Calculated properties

Crystal	Space group	Method	Average volume per atom [Å^3/atom]	measured
LiLaS2	#119	HSE06 hybrid DFT	22	-
Au2HgIn2Sn	#160	r2SCAN meta-GGA	24	-
La3Ga	Pm-3m	r2SCAN meta-GGA	30	-
Ra3N2(CN2)2	C2/m	r2SCAN meta-GGA	21	-
Ba5Ta4S15	#166	HSEsol	24	-
Fr2AgTaS4	#70	r2SCAN+rVV10	33	-
palladium dichloride	#147	r2SCAN+rVV10	23	PdCl2 (Pnnm): volume 23.33 Å³/atom (diffraction)
Ti4VN5	#139	r2SCAN meta-GGA	9	-
PbBiVO5	#2	r2SCAN meta-GGA	16	-
Cu2ZnGeTe4	I-42m	HSE06 hybrid DFT	28	-
MnCrAsO6	#149	r2SCAN meta-GGA	9	-
CoBeB	#63	r2SCAN meta-GGA	8	-
Ir3Te6I2	#148	r2SCAN meta-GGA	26	-
YNi3Fe4O12	Im-3	r2SCAN meta-GGA	10	-
TmAgTe2	#166	HSEsol	28	-
Cs2KP	#59	r2SCAN+rVV10	38	-
Si4ON4	Pmm2	r2SCAN meta-GGA	12	-
La2Ni2I	#166	r2SCAN meta-GGA	26	-
Gd2NCl2	P3m1	r2SCAN+rVV10	21	-
SmTc2	#194	GGA-PBE	19	-
ZnCrS2	Pm	r2SCAN meta-GGA	20	-
cubic strontium difluoride	#225	r2SCAN meta-GGA	16	volume 15.54 Å³/atom (diffraction)
BeMn3O4	#215	r2SCAN meta-GGA	11	-
CrMn2FeP4	#9	r2SCAN meta-GGA	12	-
Ni3MnCl8	#166	r2SCAN+U+rVV10	21	-
ThMnC	#131	GGA-PBE	18	-
rubidium aluminate	#33	GGA-PBE	16	RbAlO2 (Fd-3m): volume 15.47 Å³/atom (diffraction)
Ge(SeO3)2	#14	GGA-PBE	14	-
Ti6FeSb2	#225	GGA-PBE	18	-
KNa2Zn3Sb3	#189	HSEsol	28	-
Cs2MnCl6	#225	r2SCAN+rVV10	29	-
Tl2PdI4Cl2	#7	r2SCAN+rVV10	32	-